DFT results

We ran r2SCAN on ScGaO3 (R32) and found that its average electron effective mass is 0.50 m_e.
We ran PBEsol on CsKSe (P4_2/mmc) (keeping the CsKS lattice) and found that its theoretical lowest direct bandgap is 1.931 eV.
We ran r2SCAN on Mg6Ga3Si2Ge (C2) (biaxial ε_∥ = -2.4%, (001) plane) and found that its a-axis length is 8.684 angstrom, its b lattice parameter is 9.328 angstrom, its length of lattice vector c is 5.794 angstrom, its ρ is 3.569 g/cm^3, its mean distance to the closest neighbouring atom is 2.550 angstrom and its smallest first-neighbour distance of magnesium is 2.636 angstrom.
When HfCu2 (P6/mmm) (+2.25% biaxial strain in the (0001) plane) is calculated with HSE06, the min. optical phonon freq. at Γ (imag. as negative) is 108.1 cm^-1.
When RbAlSbH (R3m) is calculated with PBEsol, the static dielectric constant is 10.
We ran PET-OMat-S (machine-learned potential) on TiNbGe (I4/mmm) (remark: without LO-TO splitting) and found that its ω_max(Γ) is 301 cm^-1.
When C49 titanium disilicide (Cmcm) is calculated with OFR2, the average volume per atom is 14 Å³ per atom. Experiment gives TiSi2 (Fddd) a volume of 14.14 Å³/atom (diffraction).
We ran r²SCAN+rVV10 on Zr2S3Se (Pm) and found that its average of the 6 shortest interatomic distances from the Zr site is 2.597 angstrom.
We ran LDA on SnGeSi4 (I-4m2) (biaxial ε_∥ = -2.25%, (001) plane) (remark: doubtful: the gap is so narrow that the bands may be crossed or inverted) and found that its theoretical band gap is 0.0 eV.
We ran rVV10 on PoTeSe4 (P2/m) (shear strain of +5.4% between the [100] and [010] directions) (remark: without LO-TO splitting) and found that its ω_max(Γ) is 194 cm^-1.
When CsCuC2 (P4_2/mmc) is calculated with PBEsol (remark: doubtful: two programs disagree under PBEsol), the min. optical phonon freq. at Γ (imag. as negative) is 28.46 cm^-1.
We ran GW (G₀W₀@PBE) on NaCl-type hafnium carbide (biaxial ε_∥ = +1%, (111) plane) and found that its density of states within about 0.2 eV of the Fermi energy is 0.126 states/eV per atom.
We ran PET-MAD-S 1.6 (machine-learned potential) on CdPb3Se3Te (R3m) and found that its ΔE_f is -0.5 eV per atom.
We ran r2SCAN on CaZnGe (P6_3/mmc) and found that its ΔE_f is -0.6 eV per atom.
When TiCrNiAl (F-43m) (uniaxial strain ε = -2.4% along [001]) is calculated with r2SCAN (remark: without LO-TO splitting), the ω_max(Γ) is 330 cm^-1.
When LiHg2AlSe4 (I-4) (biaxial ε_∥ = +3%, (110) plane) is calculated with r2SCAN, the average volume per atom is 27 Å³ per atom.
When Cd2Zn5Te7 (R3m) is calculated with PBEsol, the average electron effective mass is 0.08 m_e.
When Zr2Au4ZnAl (P-3m1) is calculated with r2SCAN, the density of states within about 0.2 eV of the Fermi energy is 0.425 states/eV per atom.
When 1T-HfSe2 (P-3m1) (at 3 GPa) is calculated with rev-vdW-DF2, the theoretical band gap is 0.0 eV. Measurements on HfSe2 (1T octahedral layered, P-3m1) at ambient pressure find a band gap of 1.13 eV.
When ZnAg (R-3m) is calculated with RPA@r²SCAN, the ΔE_f is -0.1 eV per atom. As measured, ZnAg (Pm-3m) has a formation enthalpy of -13 kJ/mol.
We ran SevenNet-l3i5 (machine-learned potential) on ZnCd2HgS3Se (Pm) and found that its ΔE_f is -0.5 eV per atom.
We ran PET-OMat-S (machine-learned potential) on AgCuV2O4 (P-6m2) (remark: doubtful: it relaxed to a cell whose proportions differ from the given one's by over 8%) and found that its Voigt–Reuss–Hill shear modulus is 32.41 GPa, its polycrystalline Young's modulus (Hill) is 90.13 GPa, its elastic stiffness c11 is 166.6 GPa, its elastic stiffness c12 is 103.6 GPa, its elastic stiffness c13 is 99.45 GPa and its elastic stiffness c33 is 351.9 GPa.
We ran SevenNet-l3i5 (machine-learned potential) on SrLa2ZrO6 (R-3) and found that its min. optical phonon freq. at Γ (imag. as negative) is 107.6 cm^-1.
We ran r2SCAN on Ti8CN (Fm-3m) and found that its density of states within about 0.4 eV of the Fermi energy is 1.150 states/eV per atom, its maximum zone-centre vibrational frequency of the computational cell is 603.6 cm^-1 and its enthalpy of mixing ΔH_mix from the Pm-3m end members Ti4N and Ti4C is -5.097 meV/atom.
We ran AM05 on Hf2Cr3Mn (R-3m) and found that its average volume per atom is 14 Å³ per atom.
When TaNbWMo (P4mm) is calculated with PBEsol, the bulk modulus K is 248 GPa.
When Hf2Ti2As (P-3m1) is calculated with r2SCAN, the theoretical band gap is 0.0 eV.
We ran HISS on GaBr2I (P6_3/mmc) (-1.5% biaxial strain in (11-20), no Poisson relaxation) and found that its theoretical lowest direct bandgap is 2.294 eV.
We ran PBEsol on indium sulfide (In2S3) (Imm2) (+2% [100] uniaxial strain, lateral dimensions fixed) (remark: doubtful) and found that its static dielectric constant is 13. In the lab, unstrained In2S3 (I41/amd) shows a static permittivity of 13.5.
When NbSe2IBr (P-1) is calculated with rev-vdW-DF2 (remark: without LO-TO splitting), the ω_max(Γ) is 326 cm^-1.
We ran HSE06 on NbMo4 (R-3m) and found that its min. optical phonon freq. at Γ (imag. as negative) is 215.3 cm^-1.
When NaGaS2 (I4/mcm) is calculated with MS1, the ΔE_f is -1.0 eV per atom.